First-principles data

PtPdSi (Amm2, No. 38), neutral Pd-on-Si antisite (PdSi) (next to 4 Pd and 5 Pt), 36-site supercell / DFT-PBEsol / density of states within about 0.4 eV of the Fermi level: 0.338 states/eV per atom
zinc-blende InSb (F-43m), (110) surface, 11.5 Å film / vdW-DF-C09 / computed smallest direct gap: 0.586 eV; vs expt.: bulk InSb (F-43m): band gap 0.17 eV (298 K)
Mg2CdZnO4 (Amm2, No. 38), (010) surface, 8.0-Å-thick slab / MACE-MPA-0 (machine-learned potential) / surface energy: 2.57 J/m2
ScAuGe (P63mc, No. 186), (11-20) surface, 8.7-Å-thick slab / WC / electron affinity: 3.95 eV
MgZnSiGeO6 (R3, No. 146) / DFT-PBE / mean electronic relative permittivity: 3.763 / long-wavelength refractive index (mean over directions): 1.940 / birefringence (extraordinary less ordinary index): -0.049
CdZn4Se5 (I-4m2), (100) surface, 6.2 Å film / DFT (LDA) / ionization energy: 5.75 eV
ScLaBiFeO6 (R3, No. 146), neutral F at an interstitial site (F_{i}), 30-site supercell / DFT-PBEsol (remark: not the ground state) / computed widest gap near the Fermi level: 0.415 eV / computed gap between filled and empty levels: 0.000 eV
LiInTe2 (P3m1) / PET-OMat-S (machine-learned potential) / shear modulus (Hill average): 8.84 GPa / Young's modulus (Hill average): 23.23 GPa / elastic constant C11: 42.37 GPa / elastic constant C12: 22.28 GPa / elastic constant C13: 8.94 GPa / elastic constant C33: 29.40 GPa
ScInGa4Al6N12 (P1, No. 1) / MACE-MPA-0 (machine-learned potential) / formation energy: -1.02 eV/atom
LaRu3Si2 (P6/mmm, No. 191), Sb-on-Si substitution (SbSi), doped with 8.33% antimony / DFT-PBEsol / density of states within about 0.4 eV of the Fermi level: 0.754 states/eV per atom
Cd2Zn3S3Se2 (R3m, No. 160), (11-20) surface, 3.9-Å-thick slab / DFT (LDA) / ionization energy: 6.16 eV
In2Ga2AlPAs4 (Cm, No. 8) / vdW-DF / mean electron effective mass: 0.05 m_e
Hf2Ti2N4BrCl3 (Pm, No. 6) / SevenNet-0+D3(BJ) (machine-learned potential) / shear modulus (Hill average): 24.13 GPa / Young's modulus (Hill average): 59.83 GPa / highest zone-centre vibration of the computed cell: 703.4 cm⁻¹ / energy of mixing from HfTiN2Cl2 and HfTiN2Br2 in the P21/m structure: 6.098 meV/atom / Poisson's ratio (Hill average): 0.240
orthorhombic RuB2 / DFT-r2SCAN / lattice constant a: 2.867 Å / lattice constant b: 4.643 Å / lattice constant c: 4.039 Å / density: 7.578 g/cm³ / mean distance to the nearest neighbour: 1.933 Å / shortest distance between two atoms: 1.821 Å; vs expt.: a = 2.865, b = 4.645, c = 4.045 Å (diffraction, on the paper's own axes), density 7.567 g/cm³ (X-ray)
Ga3Al2InN6 (P31m) / DFT-r2SCAN / bulk modulus: 191 GPa
LaCo4Ni (Cmmm) / DFT-r2SCAN (remark: doubtful: it includes the strain energy of another functional's geometry) / energy of mixing from LaNi5 and LaCo5 in the P6/mmm structure: -26.00 meV/atom
TiNbSi2 (Immm, No. 71), (100) surface, 7.1-Å-thick slab / DFT-PBE / density of states within about 0.2 eV of the Fermi level: 0.668 states/eV per atom
InSbTe3 (C2/m), sheet, 1 layer / DFT (LDA) (remark: doubtful) / work function: 5.20 eV
TlInN2 (P3m1, No. 156), neutral Tl-on-In antisite (TlIn) (site 2 of 2), 32-atom cell, μi = μi(pure element) / PET-OMat-S (machine-learned potential) / formation energy: 1.65 eV
NaNbSeS (P-6m2, No. 187) / HSEsol / computed band gap: 1.06 eV
Sn3Si5GeC9 (P31m, No. 157) / TPSS / hole mass (harmonic mean over directions): 0.465 m_e
GaP (R-3m, No. 166) / DFT-PBE / computed smallest direct gap: 1.145 eV; vs expt.: GaP (phase not stated): smallest direct gap 2.76 eV (first direct optical transition)
BiCu (P63/mmc, No. 194), neutral Cu-on-Bi antisite (CuBi), 32-site supercell / DFT-PBE / density of states within about 0.4 eV of the Fermi level: 0.416 states/eV per atom
TiRuO4, (010) film, about 13 Å thick ({110} on the underlying tetragonal axes) / DFT-r2SCAN / net magnetic moment: 0.33 μB/atom
corundum-type In2O3 (R-3c), (0001) surface, 7.4 Å film / CHGNet 0.3.0 (machine-learned potential) / surface energy: 0.75 J/m2
SrZn2Si2 (Imm2, No. 44), (010) surface, 4.4-Å-thick slab / DFT-PBE (remark: doubtful) / density of states within about 0.2 eV of the Fermi level: 0.565 states/eV per atom
AlNbO4 (Pbcn, No. 60), (010) surface, 5.6-Å-thick slab / MACE-MPA-0 (machine-learned potential) / surface energy: 0.56 J/m2
cubic diamond (C), (110) surface, hydrogen-terminated film, 3.8 Å thick / DFT-PBEsol / electron affinity: 1.07 eV
GeSi7 (R3, No. 146), Al-on-Ge substitution (AlGe), on 1 of 4 sublattice sites / DFT (LDA) (remark: doubtful: it includes the strain energy of another functional's geometry) / substitution energy: 0.29 eV
Hf3ZnN (Cmcm, No. 63) / DFT-r2SCAN / density of states within about 0.4 eV of the Fermi level: 0.538 states/eV per atom
FePtGeSi (P21, No. 4) / DFT-PBE (remark: doubtful) / formation energy: -0.26 eV/atom
BiTaS4 (P-6m2), Ge substituting for Bi, 1 in 4 / PBE+D3(BJ) / lattice constant a: 3.437 Å / lattice constant c: 12.17 Å / mean distance from the doped site to its 6 nearest neighbours: 2.448 Å / change in volume per atom: -2.370 %